DFT results

Calculations on Ni₅Pd₅Co₂ (space group #12) with DFT-PBEsol yield an atomic volume of 12.3 Å3/atom. With r2SCAN+D3(BJ), we obtain for Fr2AsOF5 (space group I4mm) (at 3 GPa) an atomic volume of 19.1 Å3/atom. With DFT-PBEsol, we obtain for NiPtAg4Cu10 (space group Pm) (-3% uniaxial strain along [001]) an atomic volume of 12.8 Å3/atom. Calculations on Ca2ZrS2Se2 (space group I4/mmm) with PET-OMat-S (machine-learned potential) yield an atomic volume of 26.1 Å3/atom. With rev-vdW-DF2, we obtain for Sn₃WSe₈ (space group #156) an atomic volume of 25.1 Å3/atom. With DFT-r2SCAN, we obtain for NiPtAu2Ag4 (space group Pm) an atomic volume of 16.2 Å3/atom. Calculations on Sn₂Te₃ (space group #1) (+1% biaxial strain in the (001) plane) with DFT-r2SCAN yield an atomic volume of 35.1 Å3/atom. Calculations on PtV₃TiZr (space group #160) with DFT-PBEsol yield an atomic volume of 15.4 Å3/atom. With DFT-r2SCAN, we obtain for InCdRbI₄Br₂ (space group #5) (-1.5% biaxial strain in the (001) plane) an atomic volume of 42.2 Å3/atom. With DFT (LDA), we obtain for Al₈Fe₄Hf (space group #139) an atomic volume of 13.2 Å3/atom. With DFT-r2SCAN, we obtain for KRbCs₄Sb₂ (space group #189) an atomic volume of 52.3 Å3/atom. With rev-vdW-DF2, we obtain for Sn₃MgO₄ (space group #99) an atomic volume of 17.9 Å3/atom. Calculations on C₁₆H₈N₂ (space group #2) (at 3 GPa) with r2SCAN+D4 yield an atomic volume of 8.8 Å3/atom. Experimentally, C16H8N2 (P-1) at ambient pressure has a volume of 10.40 Å³/atom (293 K, diffraction). Calculations on D1a Ni₄W with DFT (LDA) yield an atomic volume of 11.0 Å3/atom. When it is measured, the volume is 11.67 Å³/atom (diffraction). Calculations on Al4Pb (space group P-3m1) with r2SCAN-L yield an atomic volume of 20.0 Å3/atom. With r2SCAN+rVV10, we obtain for SnSrO₂Br₂ (space group #99) an atomic volume of 20.5 Å3/atom. With DFT-r2SCAN, we obtain for Mo₂Ti₂C₃ (space group #166) an atomic volume of 11.5 Å3/atom. Calculations on UNa₂O₄ (space group #55) with DFT-PBEsol yield an atomic volume of 13.8 Å3/atom. In the lab, UNa2O4 (Pccn) shows a volume of 14.49 Å³/atom (diffraction). With CHGNet 0.3.0 (machine-learned potential), we obtain for MgCu2SiSe4 (space group Pmn21) an atomic volume of 22.5 Å3/atom. Measurements on it find a volume of 21.98 Å³/atom (293 K, diffraction). With DFT-r2SCAN, we obtain for AsBi (space group #12) (remark: doubtful: it relaxed to a cell whose proportions differ from the given one's by over 8%) an atomic volume of 30.5 Å3/atom. Calculations on FeMnYSi₂ (space group #22) with DFT-PBEsol yield an atomic volume of 14.8 Å3/atom. Calculations on MnP-type IrSi (+0.5% biaxial strain in the (001) plane) with DFT-r2SCAN yield an atomic volume of 14.3 Å3/atom. In the lab, unstrained IrSi (Pnma) shows a volume of 13.99 Å³/atom (diffraction). With DFT-PBEsol, we obtain for Co₃Ru₂Si₁₀ (space group #166) (at 2.5 GPa) an atomic volume of 13.2 Å3/atom. With SCAN+rVV10, we obtain for Bi₂S₂Te (space group #139) an atomic volume of 27.4 Å3/atom.